Task: estimate the HSE06 result for substitutional silicon on the indium site in hexagonal YInO3 (P6_3cm) (1 of 6 replaced) (remark: doubtful: the cell isn't fully relaxed).
Answer: calculated largest energy gap near the Fermi level 3.417 eV and calculated HOMO-LUMO gap 0.000 eV
When undoped YInO3 (P63cm) is measured, the band gap is 3.8 eV (powder, diffuse reflectance edge).